Computed values

PBEsol run on CdHgS2 (space group P3m1), (11-20) surface, 8.3 Å film finished: E_vac − E_VBM = 5.83 eV
r2SCAN+rVV10 run on B2 TiCo finished: net spin magnetic moment per cell = 14.05 μB, maximum local spin moment = 1.389 μB
SevenNet-0 (machine-learned potential) run on Ge1 Ta1 Y1 (space group P4/nmm, no. 129) finished: isotropic shear modulus μ (Hill approximation) = 18.44 GPa, Young's modulus (Voigt–Reuss–Hill average) = 51.60 GPa, stiffness matrix element C11 = 118.6 GPa, stiffness matrix element C12 = 76.11 GPa, stiffness matrix element C13 = 64.28 GPa, stiffness matrix element C33 = 119.4 GPa
PET-OMat-S+D3(BJ) (machine-learned potential) run on ordered Bi2S2.5Se0.5 (space group C2/m, no. 12) finished: isotropic shear modulus μ (Hill approximation) = 17.62 GPa, Young's modulus (Voigt–Reuss–Hill average) = 45.09 GPa, ν_VRH = 0.279, longitudinal sound velocity vl (polycrystalline) = 2.976 km s⁻¹, shear sound speed (polycrystalline) = 1.647 km s⁻¹, Debye characteristic temperature from elastic data = 181.0 K
DD-r2SCANH run on Ruddlesden–Popper Sr3Ti2O7 (space group I4/mmm, no. 139) finished: calculated largest Eg near the Fermi energy = 3.904 eV, calculated HOMO-LUMO energy gap ΔEHL = 3.904 eV; vs measured: band gap 3.44 eV (powder, 295 K, diffuse reflectance)
vdW-DF3-opt2 run on Sr2Pd4ZnSi3 (space group P-4m2) finished: electronic DOS in a window of about ±0.4 eV centered on the Fermi energy = 0.516 states/eV per atom
PBEsol run on Cu2 O5 Y2 (space group C2/m, no. 12) finished: bulk modulus B0 = 144 GPa
PBEsol run on Fe16 Mn1 Pd6 V1 (space group Fmmm, no. 69) (remark: doubtful) finished: volume per atom = 12.4 Å³ per atom
r²SCAN run on GaAl5N4P2 (space group Cm), Ge substituting for P (site 2 of 2), 1 in 8 (remark: doubtful) finished: net spin magnetic moment per cell = 0.333 μB, maximum local spin moment = 0.074 μB
LDA run on Nb2Al3 (space group C2/m), (100) surface, 10.4 Å film finished: work function = 4.29 eV
r2SCAN+rVV10 run on Se3 Sn2 (space group P-3m1, no. 164) (remark: doubtful: it includes the strain energy of another functional's geometry) finished: formation energy from the elements = -0.43 eV/atom
HSE06 run on B1 Mn2 Rh6 (space group Fm-3m, no. 225), (111) slab, 13.4 Å slab finished: magnetization M = 1.17 Bohr magnetons per atom
PBEsol run on ordered Cs0.25Rb0.75BrF (space group Amm2, no. 38) finished: isotropic shear modulus μ (Hill approximation) = 8.06 GPa, Young's modulus (Voigt–Reuss–Hill average) = 21.41 GPa, maximum zone-centre vibrational frequency of the computational cell = 293.3 cm^-1, mixing energy relative to RbBrF and CsBrF in the I4/mmm structure = 5.057 meV atom⁻¹, ν_VRH = 0.329, longitudinal sound velocity vl (polycrystalline) = 2.814 km s⁻¹
SCAN+rVV10 run on Mg6 S5 Se1 (space group C2/m, no. 12), (010) slab, 11.1 Å slab finished: surface energy σ = 1.18 J m-2
r²SCAN run on Au2 Rh1 Sc1 (space group P4/mmm, no. 123), Zr at the Sc position (Zr_{Sc}), 1 in every 8 substituted finished: ΔE_sub = 0.74 eV
MACE-MPA-0+D3(BJ) (machine-learned potential) run on demicheleite-(Cl) (BiSCl) (space group Pnma, no. 62), neutral Bi interstitial (Bi_{i}), 24 atoms per supercell, pure elements as reference (remark: doubtful: it relaxed to a cell whose proportions differ from the given one's by over 8%) finished: E_f = 1.11 eV
LDA run on Ag1 Co2 Ru1 (space group P3m1, no. 156), (11-20) slab, 7.9 Å slab finished: magnetization M = 0.89 Bohr magnetons per atom
PET-MAD-S 1.6 (machine-learned potential) run on ordered Be3Cd0.5Hg0.5S4 (space group F-43m, no. 216) finished: volume per atom = 17.0 Å³ per atom
r²SCAN run on Sn3Ge8C3 (space group Cm), neutral C vacancy (site 1 of 3), 42-atom cell finished: electronic DOS in a window of about ±0.4 eV centered on the Fermi energy = 0.160 states/eV per atom
r2SCAN+rVV10 run on As2 O1 S2 (space group P1, no. 1), free-standing 2D crystal, 1L finished: EA = 3.75 eV
LDA run on Cu2 Sc1 Zn10 (space group P-1, no. 2), neutral Cu vacancy (V_{Cu}), 26 atoms per supercell, pure elements as reference (remark: doubtful: it includes the strain energy of another functional's geometry) finished: E_f = 1.14 eV
r2SCAN+SOC run on Ag4 Au4 Sn1 (space group I4/mmm, no. 139), (110) slab, 18.9 Å slab (remark: doubtful: it includes the strain energy of another functional's geometry) finished: surface energy σ = 1.13 J m-2
PBEsol run on PbZrO3 (space group R-3) (remark: doubtful: it relaxed to a cell whose proportions differ from the given one's by over 8%) finished: formation energy from the elements = -2.53 eV/atom
vdW-DF run on Li1 Mg1 Pt1 Sb1 (space group F-43m, no. 216), neutral Pt on the Sb site (Pt_{Sb}), 32 atoms per supercell, pure elements as reference (remark: doubtful: it includes the strain energy of another functional's geometry) finished: E_f = -1.24 eV